{"formula": "rock-salt BaO", "sg": "Fm-3m", "xc": "HSE06+BSE", "refractive index at 589 nm with excitons": 2.156, "lab value": "refractive index 1.98 (rock-salt, at 589 nm)"}
{"formula": "Mg3VRh4", "sg": "P4/mmm", "xc": "PBEsol", "lowest optical phonon at the zone centre (negative if imaginary) [cm⁻¹]": 129.0, "resistivity from phonons at 300 K (in the basal plane) [μΩ cm]": 11.92, "resistivity from phonons at 300 K (along c) [μΩ cm]": 7.360, "electron-phonon coupling constant λ": 0.150, "electrons' mean free path at 300 K [nm]": 18.98}
{"formula": "Pb₄HgSTe₄", "sg": "R3m", "xc": "HSE06", "mean electron mass [electron masses]": 0.19}
{"formula": "ordered Al₀.₅In₀.₅F₂", "sg": "C2/c", "xc": "PBEsol", "energy of formation [eV per atom]": -2.91}
{"formula": "Cd3ZnTe4", "sg": "P-4m2", "xc": "r²SCAN", "volume [Å³ per atom]": 33.5}
{"formula": "Ce₂O₂S", "sg": "P3̄m1", "xc": "PBEsol", "remark": "without LO-TO splitting", "top optical phonon [cm⁻¹]": 366}
{"formula": "post-perovskite MgGeO3", "sg": "Cmcm", "case": "-2% biaxial strain in the (010) plane", "xc": "r²SCAN", "remark": "without LO-TO splitting", "top optical phonon [cm⁻¹]": 797, "lab value": "unstrained MgGeO3 (R-3): highest zone-centre phonon 722 cm⁻¹ (powder, Raman and infrared spectroscopy)"}
{"formula": "Ni₅Ge", "sg": "Cmmm", "xc": "r²SCAN", "net moment [μB per atom]": 0.34}
{"formula": "LaTiPt2Zn", "sg": "I-4m2", "xc": "LDA", "density of states within about 0.2 eV of the Fermi level [states/eV per atom]": 1.055}
{"formula": "NaMgAsO₄", "sg": "I4̄", "case": "under 20 GPa pressure", "xc": "r²SCAN+D3(BJ)-ATM", "calculated band gap [eV]": 4.90}
{"formula": "ScInS₃", "sg": "P2₁/m", "xc": "DD-PBE0", "calculated band gap [eV]": 2.94}
{"formula": "Cu₃Pt", "sg": "I4/mmm", "xc": "r²SCAN", "resistivity from phonons at 300 K (in the basal plane) [μΩ cm]": 2.884, "resistivity from phonons at 300 K (along c) [μΩ cm]": 2.562, "electron-phonon coupling constant λ": 0.107, "electrons' mean free path at 300 K [nm]": 36.04, "lab value": "Cu3Pt (Fm-3m): resistivity 1.8 μΩ cm (298 K, disordered, phonon part only); Cu3Pt (disordered fcc (A1), Fm-3m): resistivity 1.8 μΩ cm (298 K, phonon part only, residual resistivity subtracted)"}